Crystal & Symmetry & Case & Theory & Remark & Mean atomic volume [Å^3/atom] & expt. \\
\hline
trigonal In4Sb3As & P3m1 & - & MS0 & - & 33 & - \\
tetragonal Al4N2PAs & I-42m & - & WC & - & 15 & - \\
ZrNb2N & P4/nmm & - & HSE12s & - & 15 & - \\
orthorhombic SrCa2Se3 & Immm & - & MACE-MPA-0 (machine-learned potential) & - & 28 & - \\
monoclinic K4SiCN4 & C2/m & - & PET-OMat-S (machine-learned potential) & - & 21 & - \\
Au2Zn4GeSi & P-6m2 & - & DFT (r2SCAN) & - & 17 & - \\
orthorhombic Ca5TeSe4 & Immm & at 1 GPa & DFT-PBEsol & - & 26 & - \\
tetragonal Fe3CoMn2 & P4/mmm & - & MACE-MPA-0 (machine-learned potential) & - & 11 & - \\
tetragonal GdSeF & P4/nmm & - & hybrid DFT (HSE06) & - & 18 & - \\
trigonal BaMgCu2P2 & P-3m1 & - & hybrid DFT (HSE06) & - & 19 & - \\
Cs2AgBr & R3m & - & DFT-PBEsol & - & 49 & - \\
trigonal In2NP & P3m1 & -0.75% biaxial strain in the (0001) plane & HSEsol & - & 19 & - \\
hexagonal HfSi & P63/mmc & - & r2SCAN+SOC & - & 24 & HfSi (Pnma): volume = 16.97 Å³/atom (diffraction) \\
tetragonal Mn4Pd3Pt & P4/mmm & - & HISS & not the ground state & 16 & - \\
Cs2Se & Fm-3m & - & DFT-PBEsol & - & 47 & - \\
tetragonal BaAlGaTe4 & P-42m & - & DFT (LDA) & - & 33 & - \\
Rb4K2Au4BrCl & Imm2 & - & DFT-PBEsol & - & 31 & - \\
trigonal VMoSi2C4 & P3m1 & - & WC & - & 11 & - \\
rhombohedral Ba2PtAl2 & R-3m & - & HSE12 & - & 34 & - \\
orthorhombic Ga2AlP3 & Cmc21 & - & DFT-PBEsol & - & 20 & - \\
tetragonal CaMgPd6 & P4/mmm & - & SOGGA & - & 16 & - \\
W2Nb2Te5Se3 & Pm & - & r2SCAN+rVV10 & - & 25 & - \\
Heusler TiCu2Al & - & - & optB88-vdW & - & 14 & volume = 13.66 Å³/atom (diffraction) \\
monoclinic OsHBr6 & C2/m & at 8 GPa & r2SCAN+D3(BJ) & - & 21 & - \\